Calculated properties

## monostrontium ruthenate (SrRuO₃) (C2/m, monoclinic), biaxial ε_∥ = +2%, (100) plane
MACE-MPA-0 (machine-learned potential) results
volume: 13 Å³/atom
experimental value: unstrained SrRuO3 (Pnma): volume 12.08 Å³/atom (diffraction)